First-principles data

| compound | space group | case | theory | remark | theoretical bandgap [eV] | lab value |
|---|---|---|---|---|---|---|
| LaH2I | P-3m1 | sheared by +5.4% between the [11-20] and [0001] axes | r2SCAN+D3(BJ) | - | 2.5 | - |
| Mo2TiTaSi4 | Pm | - | hybrid DFT (HSE06) | - | 0.0 | - |
| Bi2MgSrNa2 | P-4m2 | - | DFT (r2SCAN) | - | 0.5 | - |
| M'-lutetium orthotantalate | P2/c | - | DFT-LDA | - | 3.9 | - |
| AlZnPS | R3m | (10-10) in-plane biaxial strain of -1% | PBEsol+U | - | 2.0 | - |
| Zn2Pt2IrNiTa2 | C222 | (001) in-plane biaxial strain of +0.8% | r2SCAN+rVV10 | - | 0.0 | - |
| BiNbMg4N6 | Cm | - | hybrid DFT (HSE06) | - | 2.6 | - |
| CdPb4Te2Se3 | Cm | - | B1WC | - | 1.1 | - |
| SnAg2BaS2Se2 | C2 | - | DFT-LDA | doubtful: the gap is so narrow that the bands may be crossed or inverted | 0.0 | - |
| TlK2Cl3 | Immm | (100) in-plane biaxial strain of +0.5% | hybrid DFT (HSE06) | - | 4.9 | - |
| AlCl2I | C2/m | on the lattice of GaCl2I | CAM-B3LYP | - | 7.7 | - |
| Si7C | Amm2 | sheared by +2.25% between the [100] and [001] axes | DFT (r2SCAN) | - | 0.0 | - |
| PtAu2Hg | Cmm2 | - | HISS | - | 0.0 | - |
| AuSr6N | C2/m | - | DFT (PBEsol) | - | 0.0 | - |
| Zr6CSb | R-3 | - | hybrid DFT (HSE06) | - | 0.0 | - |
| zinc molybdenum oxide | I41/a | under 12 GPa | PBEsol+U | doubtful: it relaxed to a cell whose proportions differ from the given one's by over 8% | 0.8 | ZnMoO4 (P2/c): optical gap 3.17 eV (at an unstated temperature, by optical absorption, on a powder of microcrystals) |
| InZn2NO2 | Cmc21 | fixed Zn2GaNO2 cell | r2SCAN-L | - | 0.5 | - |
| Al4InPAs4 | R3m | - | hybrid DFT (HSE06) | - | 1.5 | - |
| MgYAuGa | F-43m | -1% uniaxial strain along [110] | r2SCAN+SOC | - | 0.0 | - |
| SiCO4 | P1 | - | hybrid DFT (HSE06) | - | 8.3 | - |
| SnZnSc2O6 | R3 | - | GW (G0W0@r2SCAN) | - | 5.1 | - |
| KAgZn3O4 | Cm | +2.4% biaxial strain in the (010) plane | r2SCAN+SOC | - | 0.6 | - |
| GaInSTe2 | Cc | - | evGW@r2SCAN | - | 2.6 | - |
| Mn3Ir3CrV | P-6m2 | - | LAK | - | 0.0 | - |